DFT results

GFN1-xTB (tight binding) run on rhombohedral ordered Sn₀.₂₅Ge₀.₇₅ (R3m, #160), uniaxial [0001] strain of -1% finished: cell volume per atom = 26.1 Å³ per atom
DFT (r2SCAN) run on hexagonal TiB₂ (P6/mmm, #191), at 16 GPa finished: unit-cell edge length a = 2.979 angstrom, c lattice constant = 3.153 angstrom, density ρ = 4.763 g/cm³, nearest-neighbor distance averaged over all atoms = 1.924 angstrom [experiment: TiB2 (P6/mmm) at ambient pressure: density 4.51 g/cm³ (fibre); TiB2 (hexagonal, P6/mmm) at ambient pressure: a = 3.028 Å]
DFT-PBE run on monoclinic ordered Sc₀.₈₇₅In₀.₁₂₅N (P2/m, #10), -1.5% biaxial strain parallel to (001) (remark: doubtful) finished: electron band mass = 0.26 m₀
PET-OMat-S (machine-learned potential) run on tetragonal CsRbCa₂Cl₆ (P4/mmm, #123) finished: cell volume per atom = 32.3 Å³ per atom
MACE-MPA-0 (machine-learned potential) run on tetragonal La₂FeAlO₆ (I4/m, #87), +1.5% biaxial strain parallel to (110) finished: E_strain = 4.571 meV atom⁻¹, mean in-plane stress σ∥ (positive = tensile) = 4.109 GPa
DFT-PBEsol run on monoclinic Na₅InS₄ (P2₁/m, #11), +1.5% biaxial strain parallel to (010) finished: cell volume per atom = 23.3 Å³ per atom
r2SCAN+D3(BJ)-ATM run on wurtzite GaN, +1.5% biaxial strain parallel to (0001) finished: electron band mass = 0.18 m₀ [experiment: unstrained GaN (P63mc): electron mass 0.22 m_e (300 K, experimental literature value)]
PBE+U run on Mg2VO4 (Fd-3m), no spin (remark: doubtful: it includes the strain energy of another functional's geometry) finished: energy relative to the solution obtained from ferromagnetic initial spins = 800.5 meV per V atom
DFT-PBEsol run on Ba3ZrTi2O9 (P4/mmm), +1% biaxial strain in the (001) plane finished: cell volume per atom = 13.5 Å³ per atom
PET-OMAD-S (machine-learned potential) run on monoclinic ZrSnHf₂Si₂O₁₂ (C2, #5), -3% [010] uniaxial strain, lateral dimensions fixed finished: E_strain = 5.168 meV atom⁻¹, longitudinal stress in uniaxial tension (+) or compression (−) = -2.645 GPa
SevenNet-l3i5 (machine-learned potential) run on orthorhombic ordered Zr₀.₅Ti₀.₅O₂ (P2₁2₁2, #18) finished: cell volume per atom = 11.8 Å³ per atom
DFT-PBEsol run on ordered SnS₁.₅Se₀.₅, 2D slab (remark: doubtful) finished: VBM depth below vacuum = 6.24 eV
MACE-MPA-0 (machine-learned potential) run on Mg4As2Se (P4/mmm) finished: stiffness matrix element C44 = 25.07 GPa
DFT-PBEsol run on ordered Ge₀.₅Sn₀.₅O, 2D slab finished: electron affinity = 2.52 eV
DFT-PBE run on monoclinic MgSnAl₄O₈ (C2/m, #12) (remark: doubtful: it includes the strain energy of another functional's geometry) finished: E_f = -2.36 eV/atom
PET-MAD-S 1.6 (machine-learned potential) run on TiNbCN (P4/mmm) finished: bulk modulus = 253 GPa